Computed values

| Compound | Symmetry | System | Theory | Result | expt. |
|---|---|---|---|---|---|
| Ba3SiS | #63 | - | r2SCAN+rVV10 | formation energy from the elements -1.15 eV per atom | - |
| Hf3TaFe8 | #156 | - | r²SCAN | magnetocrystalline anisotropy field from self-consistent r2SCAN calculations -3.1 T; magnetic hardness parameter κ (self-consistent r2SCAN) 0.00; theoretical limit of the maximum energy product (self-consistent r2SCAN) 0 kJ/m³; magnetization μ_0M (r2SCAN) 1.04 T | - |
| Nb3Fe3B | #227 | double counting: fixed, bands: pbesol, kelvin: 600 | PBEsol+DMFT at 600 K with a fixed double counting, paramagnetic | band gap of the paramagnetic state from DMFT 0.0 eV; m*/m_DFT from DMFT 1.80; DMFT-calculated electronic heat capacity coefficient per f.u. 31.4 mJ/(mol K²); maximum persistent local moment μ_loc (one Cartesian component, paramagnetic DMFT) 0.90 μB; largest equal-time local moment along one axis in DMFT 2.06 μB | - |
| Mn2Ga6P | #113 | - | r²SCAN | crystal density 5.96 g/cc; cohesive energy (E_coh) 3.12 eV per atom; density of states at the Fermi level 0.356 per eV per atom | - |
| Li4ZnTi8V4N17 | #87 | - | r²SCAN | net spin moment 0.00 μB per atom | - |
| Co3Ni4Ge | R-3m | (10-11) surface | r²SCAN | γ_surf 1.84 J m⁻² | - |
| Y2MnBBi | #63 | - | r2SCAN+rVV10 | net spin moment 0.00 μB per atom | - |
| Sb2Te3 | #166 | - | vdW-DF3-opt2 | net spin moment 0.00 μB per atom | - |
| AuRuO2 | #12 | - | r²SCAN | maximum local magnetic moment 0.97 μB; saturation magnetisation μ_0M_s 0.01 T; modulus of the electron spin polarization P(E_F) 1 % | - |
| PbFe2TeO6 | #36 | - | r2SCAN+U | modulus of elasticity in shear 46 GPa; elastic modulus (E) 117 GPa | - |
| Co2VO5 | #15 | - | r2SCAN+U | maximum altermagnetic spin splitting 0.39 eV; average AM spin splitting 0.104 eV; E(lowest non-altermagnetic order) − E(lowest altermagnetic order) 13.8 meV per magnetic atom | - |
| Mg3In2Si3O12 | #230 | - | r²SCAN | formation energy from the elements -2.66 eV per atom | - |
| CsMn4NCl6 | #216 | - | r2SCAN+U+rVV10 | net spin moment 0.00 μB per atom | - |
| 2H-CuFeO2 | #194 | - | r2SCAN+U | modulus of elasticity in shear 53 GPa; elastic modulus (E) 142 GPa | - |
| CaIrO4 | #60 | - | r²SCAN | incompressibility 96 GPa | - |
| CuCo2Se3 | #63 | - | r2SCAN+rVV10 | volume 18.1 A^3/atom | - |
| Ni2HfO5 | #166 | - | r2SCAN+U | crystal density 6.59 g/cc; energy relative to competing phases 347 meV per atom | - |
| RbKAuBi | #40 | - | HSE06 with spin-orbit coupling | difference between the minimum direct gap and the fundamental gap (HSE06+SOC) 0.25 eV | - |
| Y2ZnGeO6 | P21/c | - | r²SCAN | volume 11.1 A^3/atom | - |
| La5Ti4N10 | #139 | - | r²SCAN | modulus of elasticity in shear 66 GPa; elastic modulus (E) 173 GPa | - |
| BiNiO3 | #146 | - | r2SCAN+U | computed band gap 0.92 eV | BiNiO3 (triclinic distorted perovskite, P-1): band gap 1.1 eV (powder, soft X-ray emission and absorption) |
| Mn3WN4 | #31 | - | r²SCAN | stabilization energy of the most stable spin configuration found, collinear or not, relative to the trial's own configuration 0.0 meV per magnetic atom; non-collinear energy gain ΔE at fixed cell and atomic positions 0.0 meV per magnetic atom; noncollinear (NCL) energy gain ΔE vs. the lowest collinear (CL) state 0.0 meV per magnetic atom; energy gain of noncoplanar order over the lowest coplanar or collinear state 0.0 meV per magnetic atom; stabilisation of the most favourable collinear or non-collinear magnetic structure with respect to FM 276 meV per magnetic atom; magnetisation with non-collinear order allowed 0.00 T | - |
| BiVTcO6 | #1 | - | HSE06 | formation energy from the elements -1.71 eV per atom | - |
| InOsO4 | #14 | - | r²SCAN | modulus of elasticity in shear 71 GPa; elastic modulus (E) 188 GPa | - |